DFT results

S6 Sn2 Zr1 in #12, two-dimensional crystal, 1 layer thick by HSE06@PBE → ionization energy 7.23 eV
sphalerite (zinc sulfide), (110) surface, t_film = 11.6 Å by LAK → ionization energy 6.46 eV; vs expt.: ionisation energy = 7.5 eV ((110) face, photoemission)
ZrO2 (zirconia), (100) thin film, ca. 8 Å thick, outermost oxygen exchanged for selenium by DFT (PBE) (remark: doubtful: the cells may differ in a second way, such as a distortion that only some of them made, so their differences needn't come from the stated change) → ionization energy 6.50 eV
Al2 N1 P1(11-20) surface in #156, t_film = 7.0 Å by r2SCAN meta-GGA → ionization energy 5.54 eV